Simulation summary

Crystal, Symmetry, experiment, Theory, Remark, Result
monoclinic C2H4AgN5O5, #9, -, r2SCAN+rVV10, -, band gap pressure coefficient -62.7 meV/GPa; theoretical dE_g/d ln V 1.57 eV; inverse volume compressibility 25.0 GPa
monoclinic La2O11Ti4, #15, -, DFT (r2SCAN), -, "band gap pressure coefficient 7.0 meV/GPa; theoretical dE_g/d ln V -0.97 eV; theoretical direct band gap deformation potential ∂Eg,dir/∂ln V -1.13 eV; inverse volume compressibility 140 GPa"
monoclinic LiBrO4·H2O, #15, -, DFT (r2SCAN), -, "band gap pressure coefficient 20.3 meV/GPa; theoretical dE_g/d ln V -0.56 eV; theoretical direct band gap deformation potential ∂Eg,dir/∂ln V -0.64 eV; inverse volume compressibility 27.5 GPa"
In2SiF6, P-3m1, -, DFT (r2SCAN), -, "band gap pressure coefficient -120 meV/GPa; theoretical dE_g/d ln V 2.60 eV; theoretical direct band gap deformation potential ∂Eg,dir/∂ln V 0.46 eV; inverse volume compressibility 21.7 GPa"
olivine-type GeNaO4Y, -, -, DFT (r2SCAN), -, "band gap pressure coefficient 35.2 meV/GPa; theoretical dE_g/d ln V -3.38 eV; theoretical direct band gap deformation potential ∂Eg,dir/∂ln V -3.81 eV; inverse volume compressibility 95.8 GPa"
C16H11NO2, P-1, -, r2SCAN+rVV10, -, "band gap pressure coefficient -133 meV/GPa; theoretical dE_g/d ln V 1.66 eV; theoretical direct band gap deformation potential ∂Eg,dir/∂ln V 1.53 eV; inverse volume compressibility 12.4 GPa"
Bi3AsTe3S3, R3m, -, r2SCAN+rVV10, -, "band gap pressure coefficient 36.0 meV/GPa; theoretical dE_g/d ln V -1.09 eV; theoretical direct band gap deformation potential ∂Eg,dir/∂ln V 0.83 eV; inverse volume compressibility 30.3 GPa"
trigonal Ga2K2O7Sb2, #164, -, DFT (r2SCAN), -, "band gap pressure coefficient -63.3 meV/GPa; theoretical dE_g/d ln V 2.61 eV; theoretical direct band gap deformation potential ∂Eg,dir/∂ln V 1.60 eV; inverse volume compressibility 41.2 GPa"
monoclinic AgBi3Te5, #12, -, r2SCAN+rVV10, -, "band gap pressure coefficient -3.5 meV/GPa; theoretical dE_g/d ln V 0.13 eV; theoretical direct band gap deformation potential ∂Eg,dir/∂ln V 0.19 eV; inverse volume compressibility 36.5 GPa"
NaTmGeO4, Pnma, -, DFT (r2SCAN), 4f levels left out, band gap pressure coefficient 34.4 meV/GPa; theoretical dE_g/d ln V -3.54 eV; inverse volume compressibility 103 GPa
monoclinic C3H9Br2N, #14, -, r2SCAN+rVV10, -, "band gap pressure coefficient 59.2 meV/GPa; theoretical dE_g/d ln V -0.76 eV; theoretical direct band gap deformation potential ∂Eg,dir/∂ln V -0.76 eV; inverse volume compressibility 12.9 GPa"
orthorhombic HfO4Ti, #65, "HfO4Ti (columbite-type (alpha-PbO2), disordered cations, Pbcn): bulk modulus = 147 GPa (ceramic, 300 K, high-pressure x-ray diffraction)", DFT (r2SCAN), -, "band gap pressure coefficient 12.8 meV/GPa; theoretical dE_g/d ln V -2.92 eV; theoretical direct band gap deformation potential ∂Eg,dir/∂ln V -3.15 eV; inverse volume compressibility 229 GPa"
monoclinic P2S6Sn2, #12, -, r2SCAN+rVV10, -, "band gap pressure coefficient -336 meV/GPa; theoretical dE_g/d ln V 5.20 eV; theoretical direct band gap deformation potential ∂Eg,dir/∂ln V 5.08 eV; inverse volume compressibility 15.5 GPa"
cubic Ca3Cr2O12Ti3, #230, -, r2SCAN+U, -, "band gap pressure coefficient -4.5 meV/GPa; theoretical dE_g/d ln V 0.60 eV; theoretical direct band gap deformation potential ∂Eg,dir/∂ln V 0.60 eV; logarithmic volume derivative of the magnetic moment 0.11; inverse volume compressibility 133 GPa"
monoclinic AsO3Y, #11, -, DFT (r2SCAN), -, "band gap pressure coefficient -1.2 meV/GPa; theoretical dE_g/d ln V 0.14 eV; theoretical direct band gap deformation potential ∂Eg,dir/∂ln V 1.05 eV; inverse volume compressibility 111 GPa"
cubic B7INi3O13 boracite, -, -, r2SCAN+U, -, "band gap pressure coefficient 11.0 meV/GPa; theoretical dE_g/d ln V -1.90 eV; theoretical direct band gap deformation potential ∂Eg,dir/∂ln V -1.83 eV; logarithmic volume derivative of the magnetic moment 0.05; inverse volume compressibility 172 GPa"
tetragonal O2Sn, #87, "O2Sn (cassiterite, P42/mnm): bulk modulus = 200 GPa (isothermal)", DFT (r2SCAN), -, "band gap pressure coefficient 76.5 meV/GPa; theoretical dE_g/d ln V -7.99 eV; theoretical direct band gap deformation potential ∂Eg,dir/∂ln V -6.90 eV; inverse volume compressibility 105 GPa"
Nb2SiTe4, P-1, -, r2SCAN+rVV10, -, "band gap pressure coefficient -18.9 meV/GPa; theoretical dE_g/d ln V 0.57 eV; theoretical direct band gap deformation potential ∂Eg,dir/∂ln V 0.45 eV; inverse volume compressibility 30.1 GPa"
WMn2P12, C2/c, -, DFT (r2SCAN), -, "band gap pressure coefficient 1.6 meV/GPa; theoretical dE_g/d ln V -0.24 eV; theoretical direct band gap deformation potential ∂Eg,dir/∂ln V -0.72 eV; inverse volume compressibility 155 GPa"
tetragonal Ga2Se4Te, #87, -, r2SCAN+rVV10, -, "band gap pressure coefficient 7.3 meV/GPa; theoretical dE_g/d ln V -0.19 eV; theoretical direct band gap deformation potential ∂Eg,dir/∂ln V 2.03 eV; inverse volume compressibility 25.8 GPa"
BaSrZn2O2Se2, P3m1, -, DFT (r2SCAN), -, "band gap pressure coefficient 66.8 meV/GPa; theoretical dE_g/d ln V -3.88 eV; theoretical direct band gap deformation potential ∂Eg,dir/∂ln V -3.88 eV; inverse volume compressibility 58.1 GPa"
tetragonal CdMgO4Zn2, #121, -, DFT (r2SCAN), -, "band gap pressure coefficient 9.0 meV/GPa; theoretical dE_g/d ln V -1.18 eV; theoretical direct band gap deformation potential ∂Eg,dir/∂ln V -1.18 eV; inverse volume compressibility 131 GPa"
CsTbSiS4, P212121, -, r2SCAN+rVV10, 4f levels left out, "band gap pressure coefficient -34.6 meV/GPa; theoretical dE_g/d ln V 0.97 eV; theoretical direct band gap deformation potential ∂Eg,dir/∂ln V 1.10 eV; inverse volume compressibility 27.9 GPa"
monoclinic Ba3Cl4Li2O7V2, #12, -, DFT (r2SCAN), -, "band gap pressure coefficient -5.7 meV/GPa; theoretical dE_g/d ln V 0.28 eV; theoretical direct band gap deformation potential ∂Eg,dir/∂ln V 0.59 eV; inverse volume compressibility 49.8 GPa"